Simulation summary

[DFT (r2SCAN)] Ru5Ni (#187), +2.4% uniaxial strain along [1-100]: calculated VBM–CBM gap = 0.00 eV
[hybrid DFT (HSE06)] Na4Be4AsP3 (#107), at 3 GPa: calculated VBM–CBM gap = 2.19 eV
[DFT (r2SCAN)] NbNi (#51): calculated VBM–CBM gap = 0.00 eV
[HSE06+D3(BJ)] CoAsO4 (C2/m), -1.2% biaxial strain in the (100) plane: calculated VBM–CBM gap = 4.40 eV
[DFT (PBEsol)] Bi2Ir (#225): calculated VBM–CBM gap = 0.00 eV; vs experimental value: Bi2Ir (phase not stated): band gap = 0 eV (a metal, no gap)
[r2SCAN-L] BeMgCd2Te4 (#111): calculated VBM–CBM gap = 1.86 eV
[SCAN] SrTiIrGa (#216): calculated VBM–CBM gap = 0.59 eV
[hybrid DFT (HSE06)] CaScPt2Zn (I-4m2): calculated VBM–CBM gap = 0.00 eV
[DFT-LDA] AlB2N3 (#186): calculated VBM–CBM gap = 3.77 eV
[DFT-LDA] TaNbCN (Pmm2), on the lattice of TaWCN: calculated VBM–CBM gap = 0.00 eV
[TASK] Sr4ZnCdBi4 (#8): calculated VBM–CBM gap = 0.87 eV
[hybrid DFT (HSE06)] In4AlN4As (Imm2): calculated VBM–CBM gap = 0.00 eV
[WC] Ba2Mg2SeS3 (#25), +2% uniaxial strain along [001]: calculated VBM–CBM gap = 1.96 eV
[DFT (r2SCAN)] BS (#164), on the lattice of BSe: calculated VBM–CBM gap = 2.04 eV; vs experimental value: unstrained BS (rhombohedral layered r-BS, R-3m): band gap = 3.1 eV (powder, 300 K, UV-visible absorption spectroscopy)
[optB88-vdW+U] Zn2SiO4-II: calculated VBM–CBM gap = 3.21 eV; vs experimental value: Zn2SiO4 (willemite, R-3): band gap = 5.4 eV
[DD-RSH-CAM] AgAlS2 (#33): calculated VBM–CBM gap = 4.01 eV; vs experimental value: AgAlS2 (I-42d): band gap = 3.13 eV (single crystal, room-temperature gap)
[PBEsol+DMFT] 3R-MoS2 (#160), at 4 GPa: calculated VBM–CBM gap = 0.66 eV
[GW (G0W0 from HSE06)] Tl2AgRhH6 (#164): calculated VBM–CBM gap = 2.85 eV
[WC] RuAl2 (#139), +1.5% uniaxial strain along [001]: calculated VBM–CBM gap = 0.00 eV; vs experimental value: unstrained RuAl2 (Fddd): band gap = 0.3 eV (polycrystal, 95% dense, Arrhenius fit of resistivity above 500 K)
[DFT-LDA] BeZnSn2N4 (#82), on the lattice of BeZnGe2N4: calculated VBM–CBM gap = 0.99 eV
[HISS+SOC] NbSn3S8 (P-3m1): calculated VBM–CBM gap = 0.00 eV
[hybrid DFT (HSE06)] TiTa2V3N6 (P3m1), on the lattice of TiTa2Nb3N6: calculated VBM–CBM gap = 0.00 eV
[DFT-LDA] BaAuZnGa2 (I-4m2): calculated VBM–CBM gap = 0.00 eV
[r2SCAN+D3(BJ)-ATM+SOC] MgCd3Hg2Se6 (#156): calculated VBM–CBM gap = 0.31 eV